Calculated properties

We ran r²SCAN on RhAgP2O8 (#12) (ε_biax = +3% in the (001) plane) and found that its longest O bond length in the first coordination shell is 1.572 Å and its out-of-plane strain ε_⊥ for the (001) orientation is -2.589 %.

When the barium gallium oxide BaGa4O7 (#31) is calculated with HSE, the atomic volume is 14.8 Å³ per atom.

When the Fe-Co-Ni compound Fe2Co2Ni5 (#12) is calculated with r²SCAN, the total magnetic moment per atom is 1.41 μB/atom.

We ran r²SCAN on the Pt-Ni compound Pt7Ni3 (#12) (AFM stacking of FM (010) layers) and found that its volumetric mass density is 18.11 g cm⁻³ and its average nearest-neighbor distance ⟨d_NN⟩ is 2.650 Å.

We ran PET-MAD-S 1.6 (machine-learned potential) on silver dicyanamide (AgC2N3) (#62) and found that its atomic volume is 14.6 Å³ per atom. As measured, it has a volume of 14.53 Å³/atom (diffraction).

When KInBr3 (R3) is calculated with PET-MAD-S 1.6+D3(BJ) (machine-learned potential), the ΔH_f is -1.53 eV per atom.

We ran r²SCAN on Rb3SiTe3 (#12) (at the lattice parameters of K3SiTe3) and found that its bulk modulus B_0 is 23 GPa.

We ran SevenNet-l3i5 (machine-learned potential) on the bismuth gold fluoride BiAuF6 (#225) and found that its minimum optical phonon frequency ω_min at the Γ point (imaginary modes negative) is -39.43 cm-1.